With PBEsol, we obtain for HgSbP in R3m, no. 160 a cell parameter a of 3.748 Å, a unit-cell parameter c of 18.24 Å, a theoretical density of 7.932 g/cc and an average nearest-neighbor distance of 2.764 Å.
Calculations on C10H4Br4N2 in Cc, no. 9 (at a pressure of 4 GPa) with r2SCAN+D3(BJ) yield a cell parameter a of 7.392 Å, a unit-cell edge length b of 19.46 Å, a unit-cell parameter c of 7.651 Å, a theoretical density of 3.116 g/cc, an average nearest-neighbor distance of 1.343 Å and a minimum first-shell distance around Br of 1.889 Å. In the lab, C10H4Br4N2 (Cc) shows a = 8.111, b = 20.376, c = 8.266 Å (110 K, X-ray diffraction, on the paper's own axes).
With r2SCAN+D3(BJ), we obtain for TiMo2S6 in Cm (+2% biaxial strain in the (100) plane) a cell parameter a of 12.18 Å, a unit-cell edge length b of 3.278 Å, a unit-cell parameter c of 9.760 Å, a theoretical density of 4.324 g/cc, an average nearest-neighbor distance of 2.400 Å and a minimum first-shell distance around Mo of 2.368 Å.
With PBEsol, we obtain for trigonal potassium hexafluorogermanate a cell parameter a of 5.629 Å, a unit-cell parameter c of 4.645 Å, a theoretical density of 3.450 g/cc, an average nearest-neighbor distance of 2.046 Å, a minimum first-shell distance around F of 1.820 Å and a maximum first-shell bond length around fluorine of 1.820 Å. In the lab, it shows a = 5.62, c = 4.65 Å (Debye-Scherrer X-ray powder diffraction) and a density of 3.32 g/cm³.
Calculations on valentinite (antimony trioxide) (-2.25% strain applied along the [001] axis) with PBEsol yield a cell parameter a of 4.951 Å, a unit-cell parameter c of 5.261 Å, a theoretical density of 6.068 g/cc, an average nearest-neighbor distance of 2.020 Å, a minimum first-shell distance around Sb of 2.008 Å and a maximum first-shell bond length around antimony of 2.070 Å. Experiment gives Sb2O3 (beta, orthorhombic valentinite, Pccn) a = 4.891, b = 12.43, c = 5.406 Å (20 K, powder neutron diffraction, on the paper's own axes). Experiment gives unstrained Sb2O3 (valentinite, Pccn) a density of 5.67 g/cm³ (listed as specific gravity).
Calculations on MnFeZrGe2 in I-4m2, no. 119 (+2% biaxial strain parallel to (110)) with PBEsol yield a cell parameter a of 3.757 Å, a unit-cell parameter c of 10.75 Å, a theoretical density of 7.606 g/cc, an average nearest-neighbor distance of 2.479 Å, a minimum first-shell distance around Fe of 2.377 Å and a maximum first-shell bond length around iron of 2.701 Å.
Calculations on Ta8Hg in I4/mmm, no. 139 (+2.4% strain applied along the [110] axis) with r2SCAN yield a cell parameter a of 9.853 Å, a unit-cell parameter c of 3.423 Å, a theoretical density of 16.48 g/cc, an average nearest-neighbor distance of 2.832 Å, a minimum first-shell distance around Hg of 2.904 Å and a maximum first-shell bond length around mercury of 3.423 Å.
Calculations on Lu5BiSe4 in Immm with r2SCAN yield a cell parameter a of 4.083 Å, a unit-cell edge length b of 5.753 Å, a unit-cell parameter c of 20.10 Å, a theoretical density of 9.849 g/cc and an average nearest-neighbor distance of 2.818 Å.
With r2SCAN, we obtain for ordered Sn0.5Ge0.5 in C2/m, no. 12 (-1.2% biaxial strain parallel to (010)) a cell parameter a of 6.140 Å, a unit-cell edge length b of 5.637 Å, a unit-cell parameter c of 6.102 Å, a theoretical density of 6.990 g/cc, an average nearest-neighbor distance of 2.713 Å and a minimum first-shell distance around Ge of 2.570 Å.
With r2SCAN, we obtain for wurtzite Si0.5Ge0.5 in P63mc, no. 186 a cell parameter a of 3.903 Å, a unit-cell parameter c of 6.452 Å, a theoretical density of 3.929 g/cc and an average nearest-neighbor distance of 2.396 Å.
With PBEsol, we obtain for Hf2Ti2Mn3Ir in Pmmm, no. 47 (+0.8% biaxial strain parallel to (100)) a cell parameter a of 3.056 Å, a unit-cell edge length b of 4.377 Å, a unit-cell parameter c of 8.744 Å, a theoretical density of 11.50 g/cc, an average nearest-neighbor distance of 2.638 Å and a minimum first-shell distance around Mn of 2.597 Å.
Calculations on LuScCu2O2Se2 in P4mm, no. 99 (-1.5% strain applied along the [110] axis) with r2SCAN yield a cell parameter a of 3.730 Å, a unit-cell parameter c of 8.772 Å, a theoretical density of 7.306 g/cc, an average nearest-neighbor distance of 2.309 Å, a minimum first-shell distance around O of 2.100 Å and a maximum first-shell bond length around oxygen of 2.193 Å.